Q: What does PBEsol give for NaLi3Au2In2 [P-4m2]?
A: The formation energy per atom is -0.40 eV per atom.

Task: estimate the derived from perturbation theory for the dielectric response (r²SCAN) result for In2S3 [R-3c].
Answer: greatest of the three principal refractive indices 2.80 and mean Born dynamical charge on In 3.85 e

Task: estimate the BEEF-vdW result for TiMo2 [I4/mmm].
Answer: net magnetization 0.00 μB/atom

Task: estimate the r²SCAN+rVV10 result for Lu2AgCuTe4 [P2/m].
Answer: volume per atom 27.9 Å³ per atom

Task: estimate the a learned potential, quasi-harmonic to first order, on a structure that the potential relaxed and DFT didn't result for Cu2In3Pb [Pmma].
Answer: mean linear thermal expansivity at 300 K calculated with a machine-learned force field (MLFF) 19.3 10⁻⁶/K, average Grüneisen parameter at 300 K from a machine-learning potential 1.96, (∂P/∂T)_V at 300 K from a machine-learned interatomic potential 3.68 MPa/K, linear thermal expansion coefficient along the a axis at 300 K from a machine-learning potential 19.5 10⁻⁶/K, α_b (300 K, MLIP) 18.8 10⁻⁶/K and axial thermal expansivity (1/c)(dc/dT) at 300 K from an ML potential 19.6 10⁻⁶/K

Q: What does r2SCAN give for CaCo2Y3 [P3m1]?
A: The largest local moment is 1.56 μB, the magnetic polarization J is 0.00 T, the abs(P(E_F)) is 0.0 % and the energy of the lowest non-ferromagnetic order relative to the ferromagnetic state is -10 meV per magnetic atom.

Measurements on H2Sr (Pnma) find a volume of 14.93 Å³/atom (293 K, diffraction).
Q: What does HSE06 give for H2Sr [I4/mmm]?
A: The volume per atom is 13.7 Å³ per atom.

Q: What does r2SCAN give for IrLi2Pd [Pmm2]?
A: The ρ_calc is 9.69 g/cm³, the energy above the lowest-energy combination of other phases is 62 meV per atom, the atomisation energy per atom is 3.88 eV per atom and the N(E_F) is 0.32 per eV per atom.

Task: estimate the r2SCAN result for F6HgSr2 [Immm].
Answer: formation energy per atom -3.36 eV per atom

Task: estimate the PBEsol result for Sr2Mg2In [Immm].
Answer: net magnetization 0.00 μB/atom

Task: estimate the r²SCAN+rVV10 result for Cs3Nb(O2)4 [I-42m].
Answer: ρ_calc 4.65 g/cm³, energy above the lowest-energy combination of other phases 67 meV per atom and atomisation energy per atom 4.26 eV per atom

Experimentally, PdSe2 (distorted pyrite-type orthorhombic, Pbca) has a density of 6.77 g/cm³.
Task: estimate the PBEsol result for 1T-PdSe2 [P-3m1].
Answer: ρ_calc 7.63 g/cm³ and N(E_F) 0.43 per eV per atom

Task: estimate the r²SCAN+rVV10 result for S3O8 [P1].
Answer: volume per atom 15.9 Å³ per atom

Experimentally, SSiZr (P4/nmm) has a plasma energy of 3.17 eV (in the basal plane, 295 K, polarised reflectivity).
Task: estimate the r2SCAN result for SSiZr [P4/nmm].
Answer: r2SCAN plasma frequency 2.52 eV, electrical resistivity of a square nanowire 8 nm wide at 300 K (r2SCAN) 60.2 μΩ cm, electrical resistivity due to phonon scattering at 77 K, calculated with Ziman's formula and the r2SCAN functional 1.42 μΩ cm, temperature coefficient of the phonon-limited resistivity at 300 K in r2SCAN 0.42 % per K, electron transport lifetime τ_tr at 300 K (Drude model, r2SCAN) 39.8 fs and resistivity anisotropy ρ_max/ρ_min (r2SCAN) 7.42

Task: estimate the r2SCAN result for Sr3SnN [Pm-3m].
Answer: net magnetization 0.07 μB/atom

Task: estimate the r2SCAN result for Hf4InN3 [P6_3/mmc].
Answer: RMS Fermi velocity v_F,rms 4.43 10⁵ m/s

Task: estimate the phonons alone in r²SCAN, at 300 K result for AlLiPd2 [Fm-3m].
Answer: mean free path of conduction electrons at 300 K with the r2SCAN meta-GGA 19.3 nm

Q: What does r²SCAN+U give for Ac2CoInO6 [R-3]?
A: The ρ_calc is 9.26 g/cm³.

Task: estimate the HSE06 result for BrHoO [P4/nmm] (remark: 4f levels left out).
Answer: calculated min. direct gap 5.65 eV

Task: estimate the r2SCAN result for yavapaiite-type BaGeO8P2 [C2/m].
Answer: r2SCAN Boltzmann-transport lattice thermal conductivity κ_l along the best-conducting direction at 300 K 5.15 W m⁻¹ K⁻¹, Λ at κ_cum/κ_L = 0.5 (r2SCAN phonon BTE, 300 K) 7.2 nm, isotope-pure κ_ph at T = 300 K, averaged over directions (BTE, r2SCAN) 3.50 W m⁻¹ K⁻¹ and four-phonon scattering fraction for heat-carrying modes at 300 K from the Boltzmann transport equation with r2SCAN 17 %

Task: estimate the r2SCAN result for Br17Li10Sc3Te [P1].
Answer: net magnetization 0.00 μB/atom

Q: What does r2SCAN give for CsNbO6W [P2_12_12_1]?
A: The ε_∞ is 4.65, the lowest optic-mode frequency ω_opt,min is 19 1/cm, the highest Γ-point phonon frequency including LO–TO splitting is 969 1/cm and the negative-permittivity bandwidth in the 770–1250 cm⁻¹ range is 59 1/cm.

Task: estimate the r²SCAN+rVV10 result for MgS [Cmmm].
Answer: net magnetization 0.00 μB/atom

Q: What does r2SCAN give for Ba5Ge3 [I4/mcm]?
A: The RMS Fermi velocity v_F,rms is 2.86 10⁵ m/s and the ω_p,mid/ω_p,min is 1.8.